Calculated properties

ZrTiO$_4$ (P-4m2, #115) was studied in PBE (remark: doubtful), where its effective mass of electrons equals 1.11 m0.

Within CHGNet 0.3.0 (machine-learned potential), Hf2WVO8 (Cmmm) (-1% biaxial strain in the (100) plane) is found to have a strain energy of 2.779 meV atom⁻¹ and a mean in-plane stress (negative in compression) of -3.713 GPa.

SnZnO$_2$ (P4mm, #99) (P = 0.5 GPa) was studied in mBJ (remark: doubtful), where its orientationally averaged effective hole mass (harmonic average) equals 1.015 m0.

HfGeSi (C2/c, #15) was studied in r2SCAN, where its density of states within about 0.2 eV of the Fermi energy equals 0.284 states/eV per atom.

wurtzite MgTe (+1.5% equibiaxial strain in (0001)) was studied in PBE, where its orientationally averaged effective hole mass (harmonic average) equals 0.398 m0, its strain energy equals 2.744 meV atom⁻¹ and its mean in-plane stress (negative in compression) equals 0.861 GPa.

Al2 Lu1 O6 Y1 (I-42m) was studied in PBE (remark: doubtful: it includes the strain energy of another functional's geometry), where its E$_f$ equals -3.22 eV per atom.

Within PBEsol, C15 CaAl$_2$ (Fd-3m, #227) is found to have a density of states within about 0.2 eV of the Fermi energy of 0.455 states/eV per atom and a melting temperature T$_m$ of 1418 K. Experiment gives CaAl2 (Fd-3m) a melting point of 1079 °C (C15).

Within PBE, cassiterite (SnO$_2$) is found to have a ρ$_{calc}$ of 6.612 g/cm3, a mean NN distance of 2.092 Å, a length of lattice vector a of 4.832 Å, a cell parameter along the c axis of 3.243 Å and a min. NN distance for Sn of 2.092 Å. When it is measured, the density is 7.02 g/cm³ (cassiterite) and a = 4.738, c = 3.188 Å (rutile, 299 K, X-ray diffraction).

Within PBEsol, L12 ScPd3 (Pm-3m) is found to have a ρ$_{calc}$ of 9.857 g/cm3, a mean NN distance of 2.789 Å, a length of lattice vector a of 3.944 Å and a mean distance between the palladium site and the 12 closest atoms of 2.789 Å. In experiments on ScPd3 (Pm-3m), a = 3.969 Å (diffraction).

RuFeAl$_2$ (P4/mmm, #123) (P = 2 GPa) was studied in r2SCAN, where its density of states within about 0.2 eV of the Fermi energy equals 0.757 states/eV per atom, its average band velocity magnitude at E$_F$ equals 3.657 10⁵ m/s and its spin polarization near the Fermi level equals -55.46 %.

Within PBE, GaAlNP (Pmm2, #25) is found to have a bulk modulus of 113 GPa.

Lu$_2$O$_3$ (P-3m1, #164) was studied in LDA, where its calculated electronic band gap equals 4.00 eV. Experimentally, Lu2O3 (Ia-3) has a band gap of 5.5 eV.